DFT results

Within DFT-PBEsol, hexagonal LaAuGe in No. 186 (under uniaxial strain of -0.8% in the [0001] direction) (remark: doubtful) is found to have a DOS within ~0.2 eV of E_F of 0.154 states/eV per atom.
γ-MoC in P-6m2 (at 15 GPa) was studied in DFT-PBEsol, where its DOS within ~0.2 eV of E_F equals 0.201 states/eV per atom, its ⟨v_F⟩ equals 5.945 10⁵ m/s, its directionally averaged bare plasma frequency equals 4.451 eV, its intraband plasma frequency ω_p (E ∥ ab) equals 4.609 eV, its ħω_p,c equals 4.119 eV and its ρ × λ (directional average) equals 15.67 10⁻¹⁶ Ω m².
rhombohedral W3Ta2 in No. 166 was studied in DFT-PBE, where its DOS within ~0.2 eV of E_F equals 0.402 states/eV per atom.
Within DFT-PBEsol, trigonal AlAg in No. 156 (cell parameters taken from AlCu) is found to have a DOS within ~0.2 eV of E_F of 0.244 states/eV per atom, a directionally averaged bare plasma frequency of 6.560 eV, an intraband plasma frequency ω_p (E ∥ ab) of 6.576 eV, a ħω_p,c of 6.530 eV, a ρ × λ (directional average) of 11.36 10⁻¹⁶ Ω m² and a ρ_0λ within the basal plane of 11.11 10⁻¹⁶ Ω m².
tetragonal Ti2CuGa in No. 139 was studied in DFT (LDA), where its DOS within ~0.2 eV of E_F equals 1.092 states/eV per atom and its ⟨v_F⟩ equals 3.187 10⁵ m/s.
D022 titanium trialuminide in No. 139 (at 9 GPa) was studied in DFT-r2SCAN, where its DOS within ~0.2 eV of E_F equals 0.382 states/eV per atom and its ⟨v_F⟩ equals 5.140 10⁵ m/s.
Within DFT-PBE, TiAgAl in I4mm (on the lattice of TiCuAl) is found to have a DOS within ~0.2 eV of E_F of 0.539 states/eV per atom and a ⟨v_F⟩ of 3.751 10⁵ m/s.
Within optB86b-vdW, A15 V3Sn is found to have a DOS within ~0.2 eV of E_F of 1.461 states/eV per atom.
cubic Li2PdGa in No. 216 was studied in DFT (LDA), where its DOS within ~0.2 eV of E_F equals 0.350 states/eV per atom and its ⟨v_F⟩ equals 8.782 10⁵ m/s.
Within revTPSS, B20 TcSi is found to have a DOS within ~0.2 eV of E_F of 0.711 states/eV per atom.
hexagonal TiWC2 in No. 187 was studied in WC, where its DOS within ~0.2 eV of E_F equals 0.521 states/eV per atom.
trigonal Ni2Al3 in No. 164 (cell parameters taken from Pt2Al3) was studied in DFT (LDA), where its DOS within ~0.2 eV of E_F equals 0.287 states/eV per atom.
Within DFT-PBE, cubic Ni3CdN in No. 221 (+3% (001) biaxial strain) is found to have a DOS within ~0.2 eV of E_F of 0.671 states/eV per atom, a strain energy E_s of 17.66 meV/atom and an average in-plane stress (σ_xx + σ_yy)/2 (tensile > 0) of 7.657 GPa.
Within DFT-PBEsol, tetragonal YC2 in I4/mmm (-1% uniaxial strain along [001]) is found to have a DOS within ~0.2 eV of E_F of 0.248 states/eV per atom, a ⟨v_F⟩ of 9.579 10⁵ m/s, a directionally averaged bare plasma frequency of 7.099 eV, an intraband plasma frequency ω_p (E ∥ ab) of 6.583 eV, a ħω_p,c of 8.030 eV and a ρ × λ (directional average) of 10.22 10⁻¹⁶ Ω m².
hexagonal nickel trialuminide in No. 187 was studied in DFT-PBE, where its DOS within ~0.2 eV of E_F equals 0.417 states/eV per atom.
rhombohedral AgAuSn in No. 160 (cell parameters taken from AgInSn) was studied in DFT-PBE, where its DOS within ~0.2 eV of E_F equals 0.337 states/eV per atom and its ⟨v_F⟩ equals 8.074 10⁵ m/s.
Within DFT-r2SCAN, tetragonal HfZrW2N4 in No. 119 (cell parameters taken from HfZrTi2N4) is found to have a DOS within ~0.2 eV of E_F of 0.495 states/eV per atom.
Within revPBE+D3(BJ), hcp zinc in No. 194 is found to have a DOS within ~0.2 eV of E_F of 0.194 states/eV per atom, a directionally averaged bare plasma frequency of 9.243 eV, an intraband plasma frequency ω_p (E ∥ ab) of 8.568 eV, a ħω_p,c of 10.46 eV, a ρ × λ (directional average) of 9.108 10⁻¹⁶ Ω m² and a ρ_0λ within the basal plane of 10.15 10⁻¹⁶ Ω m². Measurements on it find a plasma energy of 10.01 eV and a plasma energy of 10 eV.
trigonal VZr2CN2 in No. 156 (cell parameters taken from HfZr2CN2) was studied in DFT-PBEsol, where its DOS within ~0.2 eV of E_F equals 0.468 states/eV per atom, its directionally averaged bare plasma frequency equals 4.078 eV, its intraband plasma frequency ω_p (E ∥ ab) equals 4.370 eV, its ħω_p,c equals 3.420 eV, its ρ × λ (directional average) equals 12.13 10⁻¹⁶ Ω m² and its ρ_0λ within the basal plane equals 10.29 10⁻¹⁶ Ω m².
Within DFT-r2SCAN, orthorhombic Ta3VC4 in No. 65 (cell parameters taken from Ta3NbC4) is found to have a DOS within ~0.2 eV of E_F of 0.382 states/eV per atom.
Lu in P63/mmc (+1% biaxial strain in the (0001) plane) was studied in DFT-r2SCAN, where its DOS within ~0.2 eV of E_F equals 1.637 states/eV per atom, its ⟨v_F⟩ equals 3.062 10⁵ m/s, its directionally averaged bare plasma frequency equals 4.080 eV, its intraband plasma frequency ω_p (E ∥ ab) equals 3.433 eV, its ħω_p,c equals 5.135 eV and its ρ × λ (directional average) equals 10.21 10⁻¹⁶ Ω m².
β-Sn in I41/amd was studied in PW91, where its DOS within ~0.2 eV of E_F equals 0.510 states/eV per atom, its ⟨v_F⟩ equals 12.27 10⁵ m/s, its directionally averaged bare plasma frequency equals 8.858 eV, its intraband plasma frequency ω_p (E ∥ ab) equals 9.201 eV, its ħω_p,c equals 8.129 eV and its ρ × λ (directional average) equals 8.456 10⁻¹⁶ Ω m².
Within DFT-r2SCAN, B2 cobalt aluminide in No. 221 (-1.6% (001) biaxial strain) is found to have a DOS within ~0.2 eV of E_F of 0.372 states/eV per atom, a ⟨v_F⟩ of 3.210 10⁵ m/s, a directionally averaged bare plasma frequency of 3.844 eV, an intraband plasma frequency ω_p (E ∥ ab) of 3.718 eV, a ħω_p,c of 4.085 eV and a ρ × λ (directional average) of 19.20 10⁻¹⁶ Ω m².
molybdenum (at 5 GPa) was studied in DFT (LDA), where its DOS within ~0.2 eV of E_F equals 0.625 states/eV per atom, its ⟨v_F⟩ equals 8.208 10⁵ m/s, its directionally averaged bare plasma frequency equals 9.268 eV and its ρ × λ (directional average) equals 5.507 10⁻¹⁶ Ω m². Experiment gives Mo (Im-3m) a product of resistivity and mean free path of 6.2 10⁻¹⁶ Ω m² (film, 295 K, by Fuchs' model, Fuchs-Sondheimer fit of resistivity against thickness). Experiment gives Mo (Im-3m) at ambient pressure a plasma energy of 5.78 eV (from infrared Drude fit, optical).